Calculated properties

PET-OMat-S (machine-learned potential) gives Cu₃Ni₂ (P-3m1) a volume of 12.7 Å³ per atom.
HSE06 gives Ag₂Al₃CoMo₂ (P4mm) (remark: doubtful) a volume of 15.3 Å³ per atom.
PBEsol gives CdHg₄STe₆Zn₂ (Cm) a volume of 31.0 Å³ per atom.
PBEsol predicts that AgPt (R-3m) has a volume of 15.6 Å³ per atom.
r²SCAN+rVV10 gives C₆Ge₂Si₅Sn₃ (P3m1) (+1.6% (0001) biaxial strain) a volume of 15.3 Å³ per atom.
r²SCAN-L gives antiperovskite InNSc₃ (Pm-3m) (+1.2% (111) biaxial strain) a volume of 18.0 Å³ per atom. Experiment gives unstrained InNSc3 (Pm-3m) a volume of 17.60 Å³/atom (diffraction).
r2SCAN predicts that Y2PbC (P63/mmc) has a volume of 23.0 Å³ per atom.
PBEsol gives Al₄As₄GaSb (Imm2) a volume of 24.0 Å³ per atom.
PET-OMAD-S+D3(BJ) (machine-learned potential) predicts that As₄Te₅ (P2₁/m) has a volume of 27.1 Å³ per atom.
LDA predicts that CoCu₂Nb (P4/mmm) has a volume of 12.3 Å³ per atom.
PBEsol predicts that chalcopyrite CdSnP2 (I-42d) (remark: doubtful: it relaxed to a cell whose proportions differ from the given one's by over 8%) has a volume of 25.1 Å³ per atom.
rigid-ion Morse (force field) predicts that Al₂BaO₆Zr (P2₁/c) (-1.2% (001) biaxial strain) has a volume of 13.1 Å³ per atom.
PBEsol predicts that BiCa₂S₅Tl (Cmc2₁) (under 6 GPa) has a volume of 20.9 Å³ per atom.
HSE06+D3 gives krypton (Fm-3m) (under 8 GPa) a volume of 29.0 Å³ per atom.
PBEsol gives SiO2 (Cc) (+0.75% biaxial strain in the (001) plane) a volume of 15.7 Å³ per atom. In the lab, unstrained SiO2 (Cc) shows a volume of 14.65 Å³/atom (diffraction).
r2SCAN gives Pd5Cu4 (I4/mmm) (+2% biaxial strain in the (100) plane) a volume of 13.8 Å³ per atom.